crystal; space group; case; method; remark; result; lab value
Ag2ZnO2; P21/c; -; mBJ; -; hole effective mass (harmonic mean over directions) 0.880 m_0; -
ordered SrHf₀.₅Zr₀.₅O₃; I4/m; -; PBE; -; E_form -3.36 eV per atom; -
MoSSe; P63mc; -0.8% uniaxial strain along [1-100]; HSE06@PBE; -; calculated electronic band gap 1.13 eV; MoSSe (P3m1): optical gap = 1.68 eV (film, 1 layer, photoluminescence)
L21 SnNiCu₂; -; -; PBEsol; -; volume 13.4 Å^3/atom; volume = 13.26 Å³/atom (diffraction)
AlAgKF₅; Pmmm; +3.38% shear strain between [001] and [100]; PBEsol; doubtful; hole effective mass (harmonic mean over directions) 4.955 m_0; -
NiWTi₂Si₄; Pm; -; PET-OMat-S (machine-learned potential); -; "VRH shear modulus G 59.29 GPa; VRH Young's modulus 158.6 GPa"; -
ordered PbZr₀.₅Ti₀.₅O₃; P4mm; -; SevenNet-l3i5 (machine-learned potential); -; volume 14.4 Å^3/atom; -
SnCuAg₂; Pmn2₁; at 10 GPa; PBEsol; -; "a 4.511 Å; cell length b 4.866 Å; c lattice constant 5.673 Å; density ρ 10.61 g/cm3; average nearest-neighbor distance 2.747 Å; minimum distance from Sn to its nearest neighbors 2.743 Å"; -
calcium metatantalate; P4₂/mnm; +1.6% biaxial strain in the (100) plane; PBE; -; "c lattice constant 9.786 Å; density ρ 7.012 g/cm3; average nearest-neighbor distance 2.045 Å; minimum distance from Ta to its nearest neighbors 2.012 Å; longest center-to-vertex distance in the Ta coordination polyhedron 2.035 Å; out-of-plane strain normal to (100) -1.736 %"; -
ZnSbBiS; P4/nmm; at 3 GPa; PBEsol; -; electronic density of states near the Fermi level (within about 0.2 eV) 0.176 states/eV per atom; -
ordered W₀.₅Mo₀.₅Te₂; -; isolated sheet, +1.2% biaxial strain in its plane; revTPSS; -; EA 3.80 eV; -
ordered Ta₀.₅Nb₀.₅S₂; P-6m2; -; rev-vdW-DF2; -; compression modulus 59 GPa; -